Simulation summary

With r2SCAN+U, we obtain for Li2Ag2Bi2NiO8 (space group P2/m) a magnetic moment of 0.00 μB per atom.
Calculations on hexagonal CaTa2B6 (space group P6/mmm) with PBE yield a density of 8.62 g/cm³, a cohesive energy of 6.79 eV/atom and a states at Fermi level of 0.27 per eV per atom.
With r²SCAN, we obtain for monoclinic BaBeB2O5 (space group P21) a formation energy of -2.84 eV per atom.
Experiment gives CsHgF3 (Pm-3m) a volume of 19.09 Å³/atom (diffraction). Calculations on hexagonal CsHgF3 (space group P63/mmc) (ISPIN = 1) with r²SCAN yield a volume of 20.4 Å³ per atom.
In the lab, CrS (P63/mmc) shows a volume of 14.81 Å³/atom (diffraction). With r2SCANh, we obtain for CrS (space group P4/nmm) a volume of 20.4 Å³ per atom.
With PBE, we obtain for tetragonal SbAsO3 (space group I41md) a formation energy of -1.23 eV per atom.
Calculations on a (11-21)-oriented hexagonal CeMgGa surface (space group P-62m) with r²SCAN yield a surface energy of 1.01 J/m².
With r²SCAN, we obtain for hexagonal TiIrP (space group P63mc) a formation energy of -0.92 eV per atom.